DFT results

We ran r²SCAN on KAgS (space group Pnma) and found that its calculated band gap is 2.52 eV.

When Sr24TaV15O64 (space group No. 160) is calculated with r²SCAN, the net magnetic moment is 0.00 μB/atom.

We ran r²SCAN+U on NiSnO3 (space group R3c) and found that its shear modulus is 93 GPa and its Young's modulus is 241 GPa.

When the (001) surface of CsVOF4 (space group Pnma) is calculated with the study of adsorption in HSE06+D4 (starting from r²SCAN's structures), the adsorption energy of CO by HSE06+D4 is -0.17 eV.

When Ga2Al4O9 (space group P-3c1) is calculated with HSE06, the calculated band gap is 6.67 eV.

Experiment gives BaF2 (Fm-3m) a volume of 19.86 Å³/atom (diffraction). When frankdicksonite (BaF2) is calculated with HSE06, the volume is 19.9 Å³/atom.

We ran r²SCAN+rVV10 on Cd2Pb2As3P (space group No. 5) and found that its shear modulus is 22 GPa and its Young's modulus is 58 GPa.

When Sc2InS4 (space group No. 227) is calculated with r²SCANh, the density is 3.53 g/cm³.

We ran r²SCAN, without spin-orbit coupling, over all directions on Ga2SiSe (space group No. 122) and found that its mean electron effective mass is 0.24 m_e.

When Cu3NbO4 (space group No. 62) is calculated with r²SCAN, the formation energy is -1.44 eV/atom.

When the (210) surface of CaMgTl (space group Pnma) is calculated with r²SCAN+rVV10, the work function is 3.52 eV.

We ran BEEF-vdW, on RPBE's structures on Zr2PdGe(1 0 0) surface (space group No. 11) (slab: large) and found that its adsorption energy of C by BEEF-vdW is 1.09 eV, its adsorption energy of CH3 by BEEF-vdW is 0.73 eV and its adsorption energy of C less that of CH3 by BEEF-vdW is 0.35 eV.

We ran r²SCAN on Ho2AlSi2(1 2 1) surface (space group No. 71) (remark: on (121), next to Ho and Si) and found that its barrier to splitting adsorbed H2 in r2SCAN is 0.44 eV, its barrier to splitting gaseous H2 in r2SCAN is 0.21 eV, its energy of H2's fragments side by side in r2SCAN is -0.31 eV and its transition-state energy for splitting H2 in r2SCAN is 0.21 eV.

We ran HSE06 on Cu2In2Se3S (space group No. 5) and found that its complexity factor of the holes in HSE06 is 1.2, its hole mass in HSE06, in the lightest direction is 0.70 mₑ, its hole mass in HSE06, in the heaviest direction is 0.92 mₑ, its least vertical distance from the holes' band to the next, near its edge, in HSE06 is 0.02 eV, its assured complexity factor of the holes in HSE06 is 1.2 and its assured density-of-states mass of the holes in HSE06 is 0.90 mₑ.

When Y16Mo15O48Se (space group P-1) is calculated with r²SCAN+U, the bulk modulus is 175 GPa.

When Cu7Cr8SbO32 (space group P-1) is calculated with r²SCAN+U, the formation energy is -1.40 eV/atom.